According to MACE-MPA-0 (machine-learned potential), cubic BaPbGe2O6 [Fm-3m] has a bulk elastic modulus of 159 GPa.
At the PET-OMat-S (machine-learned potential) level, tetragonal MnCo5Ga2 [I4/mmm] shows a bulk elastic modulus of 161 GPa.
According to DFT (PBEsol), tetragonal PtZn3 [I4/mmm] has a bulk elastic modulus of 154 GPa.
According to DFT (PBEsol), rhombohedral YRu2NiGa4 [R-3m] has a bulk elastic modulus of 131 GPa.
At the DFT-LDA level, monoclinic gold monosulfide (AuS) [C2/m] (remark: doubtful: it relaxed to a cell whose proportions differ from the given one's by over 8%) shows a bulk elastic modulus of 46 GPa.
According to Stillinger-Weber (force field), trigonal Cd2ZnSe3 [P3m1] has a bulk elastic modulus of 58 GPa.
At the vdW-DF2 level, monoclinic HfSn2PtSe8 [P2/m] shows a bulk elastic modulus of 26 GPa.
According to PET-OMat-S (machine-learned potential), hexagonal La6InPb2 [P-62m] has a bulk elastic modulus of 37 GPa.
According to SevenNet-0 (machine-learned potential), orthorhombic PbGe11 [C222] has a bulk elastic modulus of 42 GPa.
At the GFN1-xTB (tight binding) level, tetragonal Ti4AlN4 [I4/m] shows a bulk elastic modulus of 201 GPa.
According to SevenNet-l3i5 (machine-learned potential), rhombohedral Ca2LaTaO6 [R-3] has a bulk elastic modulus of 119 GPa.
According to HSE06 hybrid DFT, tetragonal La2Y2In2O [I4/mmm] has a bulk elastic modulus of 62 GPa.
According to DFT (PBEsol), Ta [Im-3m] has a bulk elastic modulus of 211 GPa. In experiments on it, the bulk modulus is 200 GPa (300 K).
At the DFT (PBEsol) level, cubic lithium tetracyanoborate (LiBC4N4) [P-43m] shows a bulk elastic modulus of 29 GPa.
At the PET-OMat-S (machine-learned potential) level, tetragonal ZrScTi2V2Ru2 [P-4m2] shows a bulk elastic modulus of 131 GPa.
According to DFT (PBEsol), tetragonal Mg3WN4 [I-42m] has a bulk elastic modulus of 131 GPa.
At the SevenNet-0 (machine-learned potential) level, tetragonal IrPt [I4_1/amd] shows a bulk elastic modulus of 278 GPa. Experiment gives Ir0.5Pt0.5 (fcc solid solution, Fm-3m) a bulk modulus of 321 GPa (300 K, synchrotron XRD in diamond anvil cell).
At the SevenNet-l3i5 (machine-learned potential) level, orthorhombic Hf4TiAl3 [Fmmm] shows a bulk elastic modulus of 118 GPa.
According to MACE-MPA-0 (machine-learned potential), orthorhombic ZrCuAl [Imma] has a bulk elastic modulus of 131 GPa.
At the DFT (PBEsol) level, cubic TaMo15 [Pm-3m] shows a bulk elastic modulus of 278 GPa.
At the SevenNet-l3i5 (machine-learned potential) level, trigonal Cd2Be2SeTe3 [P3m1] shows a bulk elastic modulus of 41 GPa.
According to DFT (PBEsol), Ga4P3N [Pm-3m] has a bulk elastic modulus of 111 GPa.
At the PET-MAD-S 1.6+D3(BJ) (machine-learned potential) level, cubic KBaBi [F-43m] shows a bulk elastic modulus of 19 GPa.
According to PET-OMat-S (machine-learned potential), tetragonal HfPdCo [I4mm] has a bulk elastic modulus of 143 GPa.